{"compound": "tin sesquiselenide", "space_group": "R-3m", "method": "LDA", "V/N [Å³/atom]": 24.5}
{"compound": "manganese thiogallate", "space_group": "I-4", "system": "under biaxial strain of -1.5% in the (001) plane", "method": "r²SCAN", "V/N [Å³/atom]": 21.6, "measured": "unstrained MnGa2S4 (C2/c): volume 20.77 Å³/atom (diffraction)"}
{"compound": "Ni2CaP2", "space_group": "I4/mmm", "method": "PBEsol", "V/N [Å³/atom]": 13.8}
{"compound": "alpha-GeTe", "space_group": "R3m", "system": "+1% uniaxial strain along [11-20]", "method": "PET-OMAD-S (machine-learned potential)", "V/N [Å³/atom]": 26.2, "measured": "unstrained GeTe (Fm-3m): volume 27.27 Å³/atom (diffraction)"}
{"compound": "indium arsenate", "space_group": "I4_1/amd", "method": "PBEsol", "V/N [Å³/atom]": 12.3}
{"compound": "GaIn3P4", "space_group": "Amm2", "method": "r²SCAN", "V/N [Å³/atom]": 24.3}
{"compound": "tungsten diarsenide", "space_group": "C2/m", "system": "under biaxial strain of -1% in the (001) plane", "method": "CHGNet 0.3.0 (machine-learned potential)", "V/N [Å³/atom]": 17.3}
{"compound": "AlAuNiZr", "space_group": "P-3m1", "method": "HSE06", "V/N [Å³/atom]": 16.4}
{"compound": "tungsten dinitride", "space_group": "Fd-3m", "method": "PET-OMAD-S (machine-learned potential)", "V/N [Å³/atom]": 25.9, "measured": "WN2 (R-3m): volume 13.18 Å³/atom (diffraction)"}
{"compound": "Pd3Sr2", "space_group": "Immm", "method": "HSE06", "V/N [Å³/atom]": 23.7}
{"compound": "ZnPtRhHf", "space_group": "I-4m2", "method": "HSE06", "V/N [Å³/atom]": 15.6}
{"compound": "Pb2Ge3C", "space_group": "Cm", "system": "at 4 GPa", "method": "HSE06", "V/N [Å³/atom]": 22.5}
{"compound": "Sn2GeC9", "space_group": "P3m1", "method": "r2SCAN+rVV10", "V/N [Å³/atom]": 9.6}
{"compound": "CuIn2", "space_group": "Fm-3m", "method": "r²SCAN", "V/N [Å³/atom]": 20.8}
{"compound": "Sb2Se5", "space_group": "Fdd2", "method": "PBEsol", "V/N [Å³/atom]": 38.4}
{"compound": "RuNaF6", "space_group": "P312", "method": "PBEsol", "V/N [Å³/atom]": 14.9}